Calculated properties

crystal  symmetry  case  expt.  theory  remark  result
trigonal SrSbAsO$_6$  P312, No. 149  neutral native As interstitial, cell size N$_{atoms}$ = 27  -  hybrid DFT (HSE06)  -  calculated widest gap in the density of states around E$_F$ 1.597 eV; calculated HOMO-LUMO gap 1.597 eV; net μ$_{spin}$ per cell 1 Bohr magnetons; max. atomic spin moment m$_s$ 0.146 Bohr magnetons
rhombohedral AlCr$_3$Zn$_2$Se$_8$  R$\bar{3}$m, No. 166  neutral vacancy on the Se sublattice (next to 1 Al, 2 Cr and 1 Zn), cell size N$_{atoms}$ = 28  -  hybrid DFT (HSE06)  doubtful  calculated widest gap in the density of states around E$_F$ 0.227 eV
rhombohedral Y$_2$MgSiO$_6$  R$\bar{3}$, No. 148  -  -  AM05  -  calculated widest gap in the density of states around E$_F$ 5.152 eV; calculated HOMO-LUMO gap 5.152 eV
2H-SiC  P63mc  -  band gap = 3.3 eV (2H, indirect)  hybrid DFT (HSE06)  -  calculated widest gap in the density of states around E$_F$ 3.162 eV; calculated HOMO-LUMO gap 3.162 eV
trigonal AlGa$_3$B$_4$N$_8$  P3m1, No. 156  -  -  hybrid DFT (HSE06)  -  calculated widest gap in the density of states around E$_F$ 4.436 eV; calculated HOMO-LUMO gap 4.436 eV
HP-clinoenstatite MgSiO$_3$  -  O-site C (4-fold site), on 1 of 24 sublattice sites  undoped MgSiO3 (enstatite, Pbca): band gap = 8.8 eV (300 K, normal-incidence specular reflectance)  r2SCAN+D3(BJ)  -  calculated widest gap in the density of states around E$_F$ 2.553 eV; calculated HOMO-LUMO gap 2.553 eV
AlGdO$_3$ perovskite  Pnma, No. 62  -  optical gap = 7.08 eV (host exciton energy), ordered moment = 6.1 μB (for Gd, below 0.83 of the Néel temperature, neutron diffraction)  LC-ωPBE  -  calculated widest gap in the density of states around E$_F$ 12.27 eV; calculated HOMO-LUMO gap 12.27 eV; max. atomic spin moment m$_s$ 6.916 Bohr magnetons
triclinic AuKBr$_6$  P$\bar{1}$, No. 2  K-site Cs, on 1 of 4 sublattice sites  -  GW (G₀W₀@PBE)  -  calculated widest gap in the density of states around E$_F$ 2.913 eV; calculated HOMO-LUMO gap 2.913 eV
tetragonal WV$_2$HfO$_{10}$  P4, No. 75  neutral vacancy on the vanadium sublattice, cell size N$_{atoms}$ = 28  -  hybrid DFT (HSE06)  -  calculated widest gap in the density of states around E$_F$ 2.480 eV; calculated HOMO-LUMO gap 0.066 eV; net μ$_{spin}$ per cell 1 Bohr magnetons; max. atomic spin moment m$_s$ 0.205 Bohr magnetons
cubic MnCsCl$_3$  -  -  -  hybrid DFT (HSE06)  -  calculated widest gap in the density of states around E$_F$ 5.316 eV; calculated HOMO-LUMO gap 5.316 eV; max. atomic spin moment m$_s$ 4.600 Bohr magnetons
InGa2P2Sb  Cm  neutral In-on-Ga antisite (next to 2 P and 2 Sb), 36-atom cell  -  RS-DDH  -  calculated widest gap in the density of states around E$_F$ 0.986 eV; calculated HOMO-LUMO gap 0.986 eV
Ga2Al3N5  R3m  neutral N interstitial, 40-atom cell  Al0.6Ga0.4N (alloy, wurtzite, P63mc): band gap = 4.72 eV (film, 295 K, optical transmission)  HSE03  -  calculated widest gap in the density of states around E$_F$ 2.108 eV; calculated HOMO-LUMO gap 2.108 eV; net μ$_{spin}$ per cell 1 Bohr magnetons; max. atomic spin moment m$_s$ 0.413 Bohr magnetons